Formula	Space group	System	Method	Remark	Result	measured
SrRuP₂O₈	C2/m, #12	-	r²SCAN	-	lattice constant a 7.956 Å; lattice constant b 5.231 Å; lattice constant c 7.415 Å; β of the conventional cell 94.18 °	-
cesium tribromide (CsBr₃)	Pnma, #62	Se-for-Br substitution (4-fold site), 1-in-24 replacement	HSE06	doubtful	lattice constant a 10.21 Å; change in volume per atom 0.925 %	-
Ag₂HgSnSe₂Te₂	Fmm2, #42	-	PBEsol	-	lattice constant a 8.721 Å; lattice constant b 8.915 Å; lattice constant c 12.38 Å; density 6.542 g/cm³; mean distance to the nearest neighbour 2.648 Å; mean distance from Se to its 4 nearest neighbours 2.634 Å	-
Ru₂CuAl₃	-	(010) thin film, approx. thickness: 12 Å, orientation: {110} (parent cubic basis)	PBEsol	-	lattice constant a 3.043 Å; lattice constant b 4.120 Å; mean distance to the nearest neighbour 2.520 Å; height between the outermost atoms 10.79 Å	-
MgNb₂Ir₃	P4/mmm, #123	-	r²SCAN	-	lattice constant a 2.951 Å; lattice constant c 10.78 Å; density 13.92 g/cm³; mean distance to the nearest neighbour 2.728 Å; shortest distance between two atoms 2.703 Å	-
Mn4CrSe8	R-3m	Ge substituting for Mn (site 1 of 2), 1 in 8	r²SCAN	-	lattice constant a 7.333 Å; lattice constant c 18.21 Å; mean distance from the doped site to its 6 nearest neighbours 2.674 Å; change in volume per atom 1.296 %	-
tantalum tetratelluride (TaTe₄)	C2/c, #15	Ag-for-Ta substitution, 1-in-6 replacement	PBEsol	-	lattice constant a 9.232 Å; lattice constant b 9.180 Å; lattice constant c 6.996 Å; mean distance from the doped site to its 8 nearest neighbours 3.036 Å; change in volume per atom 2.993 %	-
Mg₃Al₂Pb₁₀S₁₅	Cm, #8	two widely spaced dopants	PBEsol	-	lattice constant a 6.844 Å; lattice constant b 11.93 Å; lattice constant c 16.93 Å; shortest distance between the two Al atoms 7.734 Å	-
tetragonal SiS2	I-42d	Fe substituting for Si, 1 in 8	HSE06	-	lattice constant a 5.651 Å; lattice constant c 8.578 Å; mean distance from the doped site to its 4 nearest neighbours 2.219 Å; change in volume per atom 1.004 %	-
W₂Si	Fddd, #70	Al-for-Si substitution, 1-in-12 replacement	r²SCAN	-	lattice constant a 4.865 Å; lattice constant b 8.467 Å; lattice constant c 16.86 Å; mean distance from the doped site to its 10 nearest neighbours 2.546 Å; change in volume per atom 0.448 %	-
Zr₈C₅N₃	R3̄m, #166	P-for-C substitution (site 1 of 3), 10% P substitution	r²SCAN	-	lattice constant a 6.654 Å; lattice constant c 16.32 Å; mean distance from the doped site to its 6 nearest neighbours 2.475 Å; change in volume per atom 2.629 %	-
Be₂SeTe	I4̄2d, #122	-	r²SCAN	-	lattice constant a 5.413 Å; lattice constant c 10.81 Å	-
ScGa₂Al₃N₆	P3m1, #156	-	r²SCAN	-	lattice constant a 3.190 Å; lattice constant c 15.48 Å	-
Sr₂Mg₅Si₃	Cmm2, #35	Y-for-Sr substitution (12-fold site), 1-in-6 replacement	r²SCAN	-	lattice constant a 6.303 Å; lattice constant b 6.312 Å; lattice constant c 11.84 Å; mean distance from the doped site to its 12 nearest neighbours 3.424 Å; change in volume per atom -2.035 %	-
alpha-molybdenum diboride	-	N-for-B substitution, 1-in-16 replacement	r²SCAN	-	lattice constant a 3.007 Å; lattice constant c 3.428 Å; mean distance from the doped site to its 3 nearest neighbours 1.651 Å; change in volume per atom 2.472 %	-
AgGa₂AsSe₂	I4̄m2, #119	-	r²SCAN	-	lattice constant a 3.984 Å; lattice constant c 18.31 Å	-
Sr₂MgRhO₆	I4/m, #87	-	r²SCAN	not the ground state	lattice constant a 5.530 Å; lattice constant c 7.949 Å; density 5.443 g/cm³; mean distance to the nearest neighbour 2.066 Å; shortest distance between two atoms 1.915 Å	-
ThCr2Si2-type ErFe₂Ge₂	-	-	PBEsol	-	lattice constant a 3.917 Å; lattice constant c 10.07 Å; density 9.120 g/cm³; mean distance to the nearest neighbour 2.464 Å; shortest distance between two atoms 2.317 Å	a = 3.932, c = 10.417 Å (diffraction)
ScGe2TaO8	I-4m2	-	r²SCAN	-	lattice constant a 6.572 Å; lattice constant c 6.209 Å	-
CdZn₄SSe₄	I4̄m2, #119	-	r²SCAN	-	lattice constant a 4.019 Å; lattice constant c 28.69 Å	-
Bi3CuSiSe7	P63	-	r²SCAN	-	lattice constant a 10.92 Å; lattice constant c 6.144 Å; density 6.650 g/cm³; mean distance to the nearest neighbour 2.446 Å; mean distance from Si to its 4 nearest neighbours 2.285 Å	-
cubic perovskite CsYbBr₃	-	Cl-for-Br substitution, 1-in-24 replacement	HSE06	-	lattice constant a 5.778 Å; mean distance from the doped site to its 2 nearest neighbours 2.778 Å; change in volume per atom -0.548 %	-
La₂Ru₂CGe₂	C2/m, #12	S-for-C substitution, 1-in-4 replacement	r²SCAN	-	lattice constant a 11.54 Å; lattice constant b 4.218 Å; lattice constant c 7.282 Å; mean distance from the doped site to its 2 nearest neighbours 2.212 Å; change in volume per atom 1.820 %	-
Pd₄AuZn₅	P4/mmm, #123	-	r²SCAN	-	lattice constant a 2.898 Å; lattice constant c 17.01 Å; density 11.04 g/cm³; mean distance to the nearest neighbour 2.649 Å; shortest distance between two atoms 2.634 Å	-